Calculated properties

Calculations on Pt₃Ti₂ (C2/m) with EAM (force field) yield a wavenumber of the lowest-lying optical phonon at the Brillouin zone centre (negative if imaginary) of 92.85 cm⁻¹.
Calculations on AlNb₈ (Fmmm) with rev-vdW-DF2 yield a density of states within about 0.2 eV of the Fermi energy of 0.991 states/eV per atom.
With rSCAN, we obtain for ZnCuPt₂ (Cmmm) a ΔEf of -0.41 eV/atom.
With r²SCAN, we obtain for In6PSb5 (C222) (at 1.5 GPa) a longest In–neighbour distance in the first coordination sphere of 2.819 angstrom and a volume strain εV of -2.938 %.
With r²SCAN, we obtain for Si₃N₂O₃ (Cmcm) (remark: doubtful: it relaxed to a cell whose proportions differ from the given one's by over 8%) a static dielectric constant κ of 13.3.
Calculations on LaHfC (Pmmn) with SG4 yield a ΔEf of -0.45 eV/atom.
With PBEsol, we obtain for B3As2Sb (Imm2) (+1.5% uniaxial strain along [010]) an a-axis lattice constant of 3.482 angstrom, a lattice parameter b of 10.61 angstrom, a cell length c of 4.912 angstrom, a mass per unit volume of 5.564 g/cc, an average nearest-neighbor distance of 2.107 angstrom and a shortest B–X distance (X in the first shell) of 2.085 angstrom.
Calculations on SnFe₉Si₂ (Immm) with MACE-MPA-0 (machine-learned potential) yield a ΔEf of -0.16 eV/atom.
Calculations on VNb₃C₂N₂ (Pmm2) with r²SCAN yield a density of states within about 0.2 eV of the Fermi energy of 0.454 states/eV per atom.
Calculations on ScYCS (P3̄m1) with PBEsol yield a ΔEf of -1.34 eV/atom.
Calculations on Hg₃Zn₄S₆Se (R3m) (at 1 GPa) with PET-OMat-S (machine-learned potential) yield a wavenumber of the lowest-lying optical phonon at the Brillouin zone centre (negative if imaginary) of 14.38 cm⁻¹.
With SCAN+rVV10, we obtain for ZnNiLa₂C (P4/mmm) a mean atomic volume of 20.8 Å^3/atom.
Calculations on ordered TaCuSiAs₀.₅P₀.₅ (P4mm) (constrained to the Zr₂Cu₂Si₂AsP lattice) with LDA yield a density of states within about 0.2 eV of the Fermi energy of 0.431 states/eV per atom.
Calculations on Ni₂HfB₂ (Fmmm) with vdW-DF yield a density of states within about 0.4 eV of the Fermi energy of 0.542 states/eV per atom.
Calculations on Pt₃Ti (I4/mmm) with rMS-RPBEl yield a density of states within about 0.2 eV of the Fermi energy of 0.598 states/eV per atom and a mean magnitude of the group velocity on the Fermi surface of 3.378 10⁵ m/s.
With SevenNet-0 (machine-learned potential), we obtain for Nb₃TaCN₃ (P3m1) (remark: without LO-TO splitting) a top zone-centre optical mode of 634 cm⁻¹.
Calculations on BaHfS₃ (barium hafnium sulfide) (Cmmm) with PET-OMat-S (machine-learned potential) (remark: without LO-TO splitting) yield a top zone-centre optical mode of 376 cm⁻¹.
With PET-OMat-S (machine-learned potential), we obtain for ordered YHf₀.₇₅Zr₀.₂₅P (C2/m) a Hill-averaged shear modulus GH of 58.28 GPa, a modulus of elasticity (Hill average) of 146.9 GPa, a Voigt-Reuss-Hill Poisson ratio ν_VRH of 0.261, a polycrystalline longitudinal elastic wave velocity vl of 4.932 km s⁻¹, a speed of sound (shear waves, polycrystal) of 2.806 km s⁻¹ and an elastic Debye temperature θD of 338.3 K.
Calculations on GaMn₂Si (P4/mmm) with PET-OMat-S (machine-learned potential) yield a mean atomic volume of 12.6 Å^3/atom.
With r²SCAN, we obtain for AlAuTe₂ (I4̄2d) an average electron effective mass of 0.07 m0.
Calculations on In₃NSb₂ (I4̄m2) with vdW-DF-cx (remark: doubtful: it includes the strain energy of another functional's geometry) yield a ΔEf of 0.17 eV/atom.
Calculations on Zn₄CaO₅ (I4/mmm) with rigid-ion Morse (force field) yield a bulk modulus K of 152 GPa.
Calculations on PtHfSi (F4̄3m) with PBEsol yield a mean atomic volume of 18.3 Å^3/atom. When PtHfSi (Pnma) is measured, the volume is 15.91 Å³/atom (diffraction).
With PBEsol, we obtain for RhTlLi₂O₄ (P2/m) a ΔEf of -1.20 eV/atom.